DFT results

formula	symmetry	case	functional	result	measured
monoclinic Fe4CoNi11	C2/m	-	GGA-PBEsol	unit cell dimension a 8.576 Å; b lattice parameter 4.919 Å; unit cell dimension c 8.564 Å	-
rhombohedral InGa3AsSb3	R3m	(11-20) facet, 8.6 Å thick film	r²SCAN	mean nearest-neighbour distance 2.591 Å; slab thickness between the outermost nuclei 7.733 Å; minimum atomic pair distance r_min 2.421 Å	-
orthorhombic Cr3B4	Immm	-	GGA-PBEsol	unit cell dimension a 2.888 Å; b lattice parameter 2.923 Å; unit cell dimension c 12.94 Å; crystallographic density D_x 6.059 g/cm3; mean nearest-neighbour distance 1.914 Å; mean separation ⟨d⟩ between chromium and its 7 closest neighbors 2.174 Å	a = 2.952, b = 2.986, c = 13.02 Å (diffraction, on the paper's own axes), density = 5.76 g/cm³ (theoretical density)
trigonal Nb3Si5C8	P3m1	Ta_Nb center (site 3 of 3), dopant: Ta, 8.33%	DFT-LDA	near-Fermi-level density of states (DOS, window half-width ≈ 0.4 eV) 0.348 states/eV per atom	-
monoclinic MgCd2ZnSe4	Pm	neutral Zn_Mg center, 32-atom supercell	r²SCAN	theoretical largest spacing between adjacent energy levels near the Fermi level 1.522 eV; theoretical highest occupied to lowest unoccupied eigenvalue gap 1.522 eV	-
AlB2-type HfB2	-	(10-11) facet, 14.9 Å thick film	HSE	theoretical bandgap 0.00 eV	bulk HfB2 (P6/mmm): band gap = 0 eV (a metal, no gap)
tetragonal Fr4HfTe4	I-42m	(110) facet, 16.4 Å thick film	MS0	conduction band minimum below the vacuum level 1.55 eV	-
orthorhombic Sr2PbGe2	Cmmm	(100) facet, 6.0 Å thick film	GGA-PBEsol	vacuum work function 3.41 eV	-
In3Sn3Se8	R-3m	Cl substituting for Se (next to 1 In and 3 Sn), 1 in 16	r²SCAN	energy of substitution -1.46 eV	-
orthorhombic LaIrIn2	Cmcm	(001) facet, 16.3 Å thick film	r2SCAN+SOC	near-Fermi-level density of states (DOS, window half-width ≈ 0.2 eV) 0.543 states/eV per atom	-
tetragonal TiNbGe	P4/nmm	(100) facet, 10.8 Å thick film	r²SCAN	specific surface energy 2.24 J/m^2	-
monoclinic MgSnGe2O6	C2/c	(001) facet, 5.4 Å thick film	r2SCAN+rVV10	theoretical smallest valence-to-conduction band gap at the same k-point 3.678 eV	-